1. Co1 Cu1 Ni1 (P4mm, no. 99), (110) surface plane, 3.5 Å thick: r²SCAN density of states within about 0.2 eV of the Fermi energy 0.805 states/eV per atom, spin polarisation of the electronic states near the Fermi level -62.51 %, highest spin moment of any atom 2.075 μB
2. ZrIn2Al (I4/mmm), (100) surface, 8.2 Å film: r²SCAN WF 4.21 eV
3. InGa4Bi (P6/mmm): r²SCAN (remark: doubtful: it includes the strain energy of another functional's geometry) formation energy 0.19 eV atom⁻¹
4. Ba2 Cu1 O4 Zn1 (P4/mmm, no. 123), antimony-on-copper substitution, substituted fraction x = 1/4: HSE12s density of states within about 0.4 eV of the Fermi energy 0.186 states/eV per atom
5. Au2 Ge1 Sb1 (R-3m, no. 166), (11-20) surface plane, 4.0 Å thick: SCAN+rVV10 (remark: doubtful: it includes the strain energy of another functional's geometry) specific surface energy 0.86 J m⁻²
6. Mo3 Ni1 (Pm-3n, no. 223), neutral nickel vacancy, 32-atom supercell, Mo-rich conditions: LDA (remark: doubtful: it includes the strain energy of another functional's geometry) defect formation enthalpy ΔHf 3.27 eV
7. Co3 Ge1 Mn2 (P-3m1, no. 164), (10-10) surface plane, 10.4 Å thick: PBEsol mean nearest-neighbour distance 2.385 Å, separation of the film's two opposite outermost atomic planes 9.242 Å, shortest interatomic distance d_min 2.231 Å
8. Co1 Mn1 S3 (P2_1/m, no. 11): PET-OMat-S (machine-learned potential) lowest optical phonon frequency at Γ (imaginary shown as negative) 110.0 cm^-1
9. Al2NP (Pmn21), neutral N vacancy, 32-atom cell, from the pure elements: LDA (remark: doubtful: it includes the strain energy of another functional's geometry) defect formation enthalpy ΔHf 4.61 eV
10. β-Co2P2O7: PBEsol formation energy -1.66 eV atom⁻¹
11. α-AgGaO2, gold-on-gallium substitution, substituted fraction x = 1/7: r2SCAN+rVV10 calculated largest gap near EF 0.570 eV, calculated energy gap between occupied and unoccupied states 0.570 eV [expt.: undoped AgGaO2 (3-layer polytype, R-3m): band gap 2.5 eV (powder, diffuse reflectance)]
12. C6 Ge1 Si6 Sn1 (Cm, no. 8), neutral lithium at an interstitial site, 42-site supercell, all Δμ = 0 relative to the elemental phases: r²SCAN defect formation enthalpy ΔHf 1.42 eV
13. Ag1 Al3 Zr12 (P4/mmm, no. 123): r²SCAN density of states within about 0.4 eV of the Fermi energy 0.881 states/eV per atom
14. V6RhGa (Pm-3), Fe substituting for Rh, 1 in 4: r²SCAN density of states within about 0.4 eV of the Fermi energy 0.970 states/eV per atom
15. Co2PdNi (P-6m2), (11-20) surface, 6.4 Å film: r²SCAN WF 4.44 eV
16. Heusler MnCo2Ge, chromium-on-cobalt substitution, substituted fraction x = 1/16: r²SCAN (remark: doubtful: it includes the strain energy of another functional's geometry) substitution energy E_sub 0.36 eV